Simulation summary

vesignieite BaH2Cu3V2O10 in C2/m, monoclinic by r²SCAN (remark: not the ground state) -> lattice constant a 10.16 angstrom, b-axis length 5.936 angstrom, cell parameter along the c axis 7.875 angstrom [experiment: a = 10.271, b = 5.911, c = 7.711 Å (on the paper's own axes)]
La5Rh2In in Fmmm, orthorhombic, Pd dopant on a Rh site, 1 in every 8 substituted by PBEsol -> lattice constant a 11.38 angstrom, b-axis length 11.22 angstrom, cell parameter along the c axis 13.96 angstrom, ⟨d⟩ from the doped site to its 9 NNs 3.103 angstrom, change in average atomic volume 0.249 %
Al11RhO18 in Cm, monoclinic, closely spaced dopants by HSE06 -> lattice constant a 14.29 angstrom, b-axis length 8.802 angstrom, cell parameter along the c axis 11.28 angstrom, shortest Rh–Rh distance 2.994 angstrom
Rb2PtBr2I4 in I4/mmm, tetragonal, S dopant on a Br site, 1 in every 8 substituted by r²SCAN -> lattice constant a 7.940 angstrom, cell parameter along the c axis 10.86 angstrom, average distance from the dopant site to its nearest neighbor 2.290 angstrom, change in average atomic volume -0.599 %
Zr5GaSn3 in P63/mcm, hexagonal by r²SCAN -> lattice constant a 8.697 angstrom, cell parameter along the c axis 5.889 angstrom [experiment: a = 8.66, c = 5.879 Å (powder, X-ray diffraction)]
ordered PdSe0.5S1.5 in Pc, monoclinic by r²SCAN+rVV10 -> lattice constant a 5.638 angstrom, b-axis length 7.619 angstrom, cell parameter along the c axis 5.545 angstrom
Bi6WO12 in R-3, rhombohedral, H dopant on an O site (next to 1 W), 1 in every 24 substituted by r²SCAN -> lattice constant a 10.47 angstrom, cell parameter along the c axis 9.338 angstrom, change in average atomic volume 1.037 %
ordered In0.375Ga0.25Al0.375As in P222, orthorhombic by r²SCAN -> lattice constant a 5.824 angstrom, b-axis length 5.835 angstrom, cell parameter along the c axis 11.68 angstrom
PtCoO2 delafossite, Sb dopant on a Co site, 1 in every 7 substituted by r²SCAN -> lattice constant a 2.875 angstrom, cell parameter along the c axis 18.03 angstrom, ⟨d⟩ from the doped site to its 6 NNs 1.999 angstrom, change in average atomic volume 5.173 %
MgYSn2 in P4/mmm, tetragonal by r²SCAN -> lattice constant a 4.771 angstrom, cell parameter along the c axis 4.334 angstrom
Nb3Co3GeSi2 in P-6, Ga substituting for Si (next to 3 Co and 6 Nb), 16.7% Ga by PBEsol -> lattice constant a 6.181 angstrom, cell parameter along the c axis 3.650 angstrom, ⟨d⟩ from the doped site to its 9 NNs 2.550 angstrom, change in average atomic volume 0.700 %
BaGaTaO5 in C2/c, monoclinic, Cd dopant on a Ga site, 1 in every 4 substituted by r²SCAN -> lattice constant a 7.133 angstrom, b-axis length 9.571 angstrom, cell parameter along the c axis 7.649 angstrom, ⟨d⟩ from the doped site to its 4 NNs 2.134 angstrom, change in average atomic volume 3.207 %
WMo2Ge3Si3 in Cm by PBEsol -> lattice constant a 8.624 angstrom, b-axis length 3.247 angstrom, cell parameter along the c axis 9.756 angstrom
Pt12GaSn3 in P4/mmm, tetragonal, Au dopant on a Pt site (site 2 of 5), 1 in every 24 substituted by r²SCAN -> lattice constant a 4.017 angstrom, cell parameter along the c axis 15.91 angstrom, ⟨d⟩ from the doped site to its 12 NNs 2.852 angstrom, change in average atomic volume 0.538 %
AuGaTe2 in I-42d, tetragonal by r²SCAN -> lattice constant a 6.268 angstrom, cell parameter along the c axis 12.25 angstrom
ordered LiBa0.5Ca0.5P in P-3m1, trigonal by r²SCAN -> lattice constant a 4.424 angstrom, cell parameter along the c axis 7.814 angstrom